Simulation summary

Within PBEsol, a neutral N interstitial in GeSi2N4 (P21/m) (28-atom cell) is found to have a maximum atomic displacement in the host lattice of 0.188 angstrom.

An isolated sheet of CdI2-type HfSe2 (2-layer-thick film) was studied in LDA, where its electron affinity equals 5.3 eV.

Within PBE+rVV10L, an isolated sheet of ordered Bi2Te0.5S2.5 is found to have an electron affinity of 5.3 eV.

Within LDA, a NiMnO2(1 1 0) slab (P4/mmm, no. 123) (film 6.5 angstroms in thickness) (remark: not the ground state; doubtful) is found to have a total magnetic moment per atom of 1.5 μB/atom.

Within LDA, Ca2ZnWO6 (P21/c) (remark: doubtful) is found to have an electron effective mass of 1.25 m_e.

Within SevenNet-0 (machine-learned potential), ordered Sr0.5Ca1.5Pd2In (P1, no. 1) is found to have a transverse sound velocity vt of the polycrystalline aggregate of 1.567 km/s and a θD from elastic constants of 181.8 K.

Within revPBE, C (Fd-3m) is found to have a longitudinal wave velocity of the polycrystalline aggregate of 18.01 km/s, a transverse sound velocity vt of the polycrystalline aggregate of 12.23 km/s and a θD from elastic constants of 2218 K. When C (Fd-3m) is measured, the longitudinal speed of sound is 18.3 km/s (diamond, average longitudinal velocity), the transverse speed of sound is 12.3 km/s (diamond, derived from measured elastic constants) and the Debye temperature is 1860 K (diamond, 3-layer polytype, calorimetric, fitted where Cm = half of 3R).

Within PBE, the (001) surface of rock-salt TiN (Fm-3m) (18.9 Å film) is found to have a calculated band gap of 0.0 eV. When bulk TiN (rock-salt (B1), Fm-3m) is measured, the band gap is 0 eV (a metal, no gap).

CuBr2 (C2/m, no. 12) was studied in PBE+D3(BJ), where its unit cell dimension a equals 7.177 angstrom, its unit cell dimension b equals 3.478 angstrom, its c equals 6.735 angstrom, its ρ_calc equals 5.038 g cm⁻³, its mean distance to the closest neighbouring atom equals 2.417 angstrom and its β angle of the conventional unit cell equals 118.9 deg. In the lab, it shows a = 7.2, b = 3.5, c = 7 Å (monoclinic layered, quasi-1D chains, 298 K, powder XRD, on the paper's own axes) and a density of 4.71 g/cm³ (293 K).

NbTa2SrC6 (Cm, no. 8) was studied in PBE, where its density of states within about 0.4 eV of the Fermi energy equals 0.358 states/eV per atom and its alloy formation enthalpy from the R3m parent compounds SrNb3C6 and SrTa3C6 equals -1.192 meV per atom.

Within PBEsol, CSi2 (Cm, no. 8) is found to have an E_f of 0.2 eV atom⁻¹.

Within PBE, a neutral Ru-on-Hf antisite in SrHfRu2Si2 (P4mm) (24-atom cell, from the pure elements) is found to have a defect formation energy of 2.1 eV.

Within PBEsol, neutral gallium on the phosphorus site in ordered Al0.25Ga0.75As0.25P0.75 (R3m, no. 160) (vs. pure elements, 32 atoms/cell) is found to have a defect formation energy of 2.7 eV.

Within PBE, Si4Ge3C (P3m1) is found to have a ρ_calc of 3.759 g cm⁻³, a mean distance to the closest neighbouring atom of 2.228 angstrom, a unit cell dimension a of 3.749 angstrom, a c of 12.42 angstrom, an average distance from C to its 4 nearest neighbors of 2.154 angstrom and an average distance from Ge to its 4 nearest neighbors of 2.363 angstrom.

an ordered W0.5Mo0.5N(11-20) slab (P3m1, no. 156) (film 8.7 angstroms in thickness) was studied in PBEsol, where its specific surface energy equals 1.5 J/m2.

Within PBE, ordered Ga0.8Al0.2Sb (Imm2, no. 44) is found to have a bulk elastic modulus of 45 GPa.